Task: estimate the DFT-r2SCAN result for Cs2PbS4Th (space group P2/m, #10).
Answer: average high-frequency dielectric constant 5.087 and direction-averaged n(0) 2.255

Task: estimate the DFT-r2SCAN result for AlBaGaS4 (space group P4/nbm, #125).
Answer: average high-frequency dielectric constant 4.317, direction-averaged n(0) 2.078 and linear birefringence (e-ray index minus o-ray index) 0.132

Task: estimate the r²SCAN+D3(BJ) result for As2Ba3H3Mg3Sb (space group R3, #146).
Answer: average high-frequency dielectric constant 7.386, direction-averaged n(0) 2.718 and linear birefringence (e-ray index minus o-ray index) -0.116

Task: estimate the AM05 result for CsH2I (space group Pmmn, #59).
Answer: average high-frequency dielectric constant 2.758 and direction-averaged n(0) 1.661

Q: What does DFT-r2SCAN give for BrFr3O (space group P63/mmc, #194)?
A: The average high-frequency dielectric constant is 3.362 and the direction-averaged n(0) is 1.834.

Task: estimate the DFT-PBEsol result for cristobalite silicon(IV) oxide (space group P41212, #92).
Answer: average high-frequency dielectric constant 2.271, direction-averaged n(0) 1.507 and linear birefringence (e-ray index minus o-ray index) -0.004
As measured, it has an electronic permittivity of 2.2 (along c), a refractive index of 1.484 (low-cristobalite, at 589 nm, 298 K, synthetic, mean index, white light, immersion) and a size of the birefringence of 0.003 (β-cristobalite (low), at 589 nm).

Task: estimate the DFT-PBEsol result for LiIBr2 (space group P63/mmc) (+2% uniaxial strain along [1-100], other dimensions held) (remark: doubtful).
Answer: average high-frequency dielectric constant 5.015 and direction-averaged n(0) 2.239

Task: estimate the DFT-r2SCAN result for F4LuS4Sc3 (space group I4mm, #107) ((110) plane strained biaxially by +1.5%) (remark: doubtful).
Answer: average high-frequency dielectric constant 6.963 and direction-averaged n(0) 2.639

Task: estimate the r²SCAN+D3(BJ) result for AcNa2S2Te2Y (space group P2/m, #10).
Answer: average high-frequency dielectric constant 5.343 and direction-averaged n(0) 2.312

Task: estimate the GAM result for Ga4GeSe2Si (space group I-4, #82) (remark: doubtful).
Answer: average high-frequency dielectric constant 12.37 and direction-averaged n(0) 3.517

Task: estimate the DFT-r2SCAN result for CdZn3S2Se2 (space group R3m) (remark: doubtful).
Answer: average high-frequency dielectric constant 5.987 and direction-averaged n(0) 2.447

Task: estimate the DFT-PBEsol result for GaInSTe (space group Pm, #6) (remark: doubtful).
Answer: average high-frequency dielectric constant 14.30 and direction-averaged n(0) 3.781

Q: What does r²SCAN+D3(BJ) give for AgBC4N4 (silver tetracyanoborate) (space group P-43m, #215)?
A: The average high-frequency dielectric constant is 2.463, the direction-averaged n(0) is 1.569 and the linear birefringence (e-ray index minus o-ray index) is 0.000.

Q: What does N12 give for BiCl6MgTl (space group P312, #149) (under biaxial strain of +2.4% in the (11-20) plane, other dimensions fixed)?
A: The average high-frequency dielectric constant is 3.158 and the direction-averaged n(0) is 1.777.

Task: estimate the DFT-PBEsol result for AlOPTe3 (space group P1, #1) (remark: doubtful).
Answer: average high-frequency dielectric constant 10.31 and direction-averaged n(0) 3.211

Task: estimate the DFT-r2SCAN result for NbRb3Se3Te (space group R3m, #160).
Answer: average high-frequency dielectric constant 4.118, direction-averaged n(0) 2.029 and linear birefringence (e-ray index minus o-ray index) 0.011

Task: estimate the DFT-PBEsol result for CdGeSe4Zn (space group I-4, #82) (remark: doubtful).
Answer: average high-frequency dielectric constant 8.676 and direction-averaged n(0) 2.945

Q: What does HLE16 give for Bi2Ge2O7 (space group C2/m, #12) (pressurized to 12 GPa)?
A: The average high-frequency dielectric constant is 4.365 and the direction-averaged n(0) is 2.089.

Task: estimate the DFT-PBEsol result for AlInN8Sc6 (space group R3m, #160) (remark: doubtful).
Answer: average high-frequency dielectric constant 10.38, mean phonon thermal conductivity κ_ph at a temperature of 300 K 11.35 W/m·K, phonon thermal conductivity κ_ph in the plane normal to c at room temperature 12.79 W/m·K, lattice contribution to the c-axis thermal conductivity at room temperature 8.481 W/m·K, isotopically pure lattice thermal conductivity κ_pure at room temperature, averaged over x, y and z 11.36 W/m·K and direction-averaged n(0) 3.222

Task: estimate the DFT (LDA) result for BiGaO3 (space group Cm, #8) (pressurized to 9 GPa).
Answer: average high-frequency dielectric constant 5.869 and direction-averaged n(0) 2.423

Q: What does r²SCAN+D3(BJ) give for Rb2HfCl2I4 (space group C2/m)?
A: The average high-frequency dielectric constant is 3.662 and the direction-averaged n(0) is 1.914.

Q: What does DFT-PBEsol give for PSbSiZn (space group Cc, #9) ((001) plane strained biaxially by +1.5%) (remark: doubtful)?
A: The average high-frequency dielectric constant is 14.48 and the direction-averaged n(0) is 3.805.

Q: What does DFT-r2SCAN give for PbCd3TeSSe2 (space group Cm)?
A: The average high-frequency dielectric constant is 7.184 and the direction-averaged n(0) is 2.680.

Task: estimate the DFT-PBEsol result for Ba4GeO12Sn3 (space group P1, #1).
Answer: average high-frequency dielectric constant 3.652 and direction-averaged n(0) 1.911